DFT results

[DD-r2SCANH] wolframite InTaO4 in P2/c, No. 13, +6.75% shear deformation between [100] and [010]: calculated minimum direct band gap = 6.367 eV
[r²SCAN] Cu6ZnGe in P-6m2: calculated energy band gap = 0.00 eV
[r²SCAN] MnSi2 in P6422, No. 181, in the unit cell of VSi2: magnetic moment = 0.55 μB/atom
[GFN1-xTB (tight binding)] NiAs-type AlAs, -2.4% isotropic strain within the (0001) plane (remark: doubtful: it relaxed to a cell whose proportions differ from the given one's by over 8%): lowest optical phonon frequency at Γ (imaginary shown as negative) = 110.8 1/cm
[GGA-PBEsol] Hf2TaC2 in R-3m, No. 166 (remark: without LO-TO splitting): maximum zone-center phonon frequency (no LO-TO splitting) = 638 1/cm
[r²SCAN] MnCo2Pt in P4/mmm, No. 123: magnetic moment = 2.02 μB/atom
[HSE] In3AlP3As in Amm2, No. 38: calculated energy band gap = 1.68 eV
[HISS] MgCd3O4 in P-43m: calculated minimum direct band gap = 2.632 eV
[r²SCAN] MgTiN2 in R-3m, No. 166: calculated energy band gap = 0.65 eV
[r²SCAN] VRh7 in Fm-3m, No. 225: lowest optical phonon frequency at Γ (imaginary shown as negative) = 92.71 1/cm
[vdW-DF3-opt2] Pb2ZnO2BrCl in Cm, No. 8: V/N = 20.8 A^3/atom
[r2SCAN+rVV10+SOC] Ba2LuPO6 in Fm-3m, No. 225, +0.8% isotropic strain within the (001) plane: calculated minimum direct band gap = 5.200 eV
[PET-OMAD-S (machine-learned potential)] CuInSe2 in P3m1, No. 156: elastic-constant Debye temperature TD = 207.3 K [experiment: CuInSe2 (I-42d): Debye temperature 222 K (calorimetric, low-temperature heat capacity)]
[r2SCAN+D3(BJ)] SnPtS4 in P-3m1, No. 164, under uniaxial strain of +4.5% in the [1-100] direction: mean ε_trans = -1.653 %
[LDA] Cs2KMoF6 in Fm-3m, No. 225: maximum atom-resolved spin moment = 2.381 Bohr magnetons
[GGA-PBEsol] ordered Ge0.75Si0.25O2 in Pmmm, No. 47: V/N = 9.0 A^3/atom
[GGA-PBEsol] AgCu2Pt in P-6m2, No. 187: N(E) within ~0.2 eV of EF = 0.348 states/eV per atom, ⟨vF⟩ = 8.711 10⁵ m/s, G_VRH = 62.94 GPa, E_VRH = 168.7 GPa, C11 = 293.9 GPa, C12 = 143.8 GPa
[GGA-PBEsol] SrAl2O4 in P21, No. 4: V/N = 13.6 A^3/atom [experiment: volume 13.71 Å³/atom (diffraction)]
[r²SCAN] greenockite (CdS), under uniaxial strain of -1% in the [1-100] direction: a = 4.142 Å, c-axis lattice parameter = 6.789 Å, crystallographic density Dx = 4.722 g cm⁻³, mean nearest-neighbour distance = 2.543 Å, minimum first-shell coordination distance d_min of S = 2.543 Å, largest S–ligand distance in the first coordination shell = 2.551 Å [experiment: unstrained CdS (hexagonal, P63mc): density 4.82 g/cm³ (298 K); unstrained CdS (wurtzite, P63mc): a = 4.13, c = 6.74 Å (300 K)]
[r²SCAN] PtTe2 in Fd-3m, No. 227: crystallographic density Dx = 8.430 g cm⁻³, mean nearest-neighbour distance = 2.692 Å, a = 11.24 Å, mean Te-site bond distance (CN = 3) = 2.692 Å [experiment: PtTe2 (CdI2 type, P-3m1): density 9.8 g/cm³ (single crystal, slightly Pt-deficient, trace S, hydrostatic weighing)]
[GGA-PBEsol] Mo3VSi4 in Pmmm, No. 47: V/N = 13.7 A^3/atom
[r²SCAN] CsLiTeBr6 in P312, No. 149: highest Γ-point phonon frequency of the simulation cell = 250.4 1/cm
[r2SCAN+SOC] Y6InAgZn4 in I4/mmm, No. 139: formation energy per atom = -0.44 eV per atom
[PBEsol+DMFT] Co4Al3Si in Im-3m, No. 229: largest long-lived d-shell local moment in the paramagnetic state = 0.257 Bohr magnetons, highest instantaneous on-site magnetic moment of the d electrons = 1.319 Bohr magnetons, quasiparticle mass enhancement = 1.523
[PET-OMat-S (machine-learned potential)] MgZn2SSe2 in P3m1, No. 156, in the unit cell of MgCd2SSe2: lowest optical phonon frequency at Γ (imaginary shown as negative) = -53.55 1/cm
[r²SCAN] TaIrCoAl in P4mm, No. 99: formation energy per atom = -0.58 eV per atom
[HSE06+BSE] Mg4SiGeO8 in F-43m, No. 216: index of refraction n at a wavelength of 589 nm accounting for electron-hole attraction = 1.787
[r²SCAN] Ir5Pt in Cmmm, No. 65, -1% isotropic strain within the (001) plane: lowest optical phonon frequency at Γ (imaginary shown as negative) = 111.5 1/cm
[Stillinger-Weber (force field)] Cd2Zn5S7 in R3m, No. 160: C44 = 26.84 GPa, Poisson's ratio (Hill) = 0.323, polycrystalline longitudinal sound velocity = 5.364 km s⁻¹, polycrystalline shear wave velocity = 2.745 km s⁻¹, elastic-constant Debye temperature TD = 331.1 K
[r2SCAN+D3(BJ)] Cd4MgS4Se in R3m, No. 160, +1.6% isotropic strain within the (11-20) plane: strain energy per atom = 3.576 meV/atom, average in-plane stress (σxx + σyy)/2 (tensile > 0) = 1.437 GPa
[LDA] LiH3SO in C2/m, No. 12 (remark: doubtful: it includes the strain energy of another functional's geometry): formation energy per atom = -0.97 eV per atom
[rVV10] TaBrCl in P3m1: N(E) within ~0.2 eV of EF = 0.414 states/eV per atom, ⟨vF⟩ = 5.381 10⁵ m/s, G_VRH = 9.91 GPa, E_VRH = 27.77 GPa, C11 = 116.6 GPa, C12 = 90.03 GPa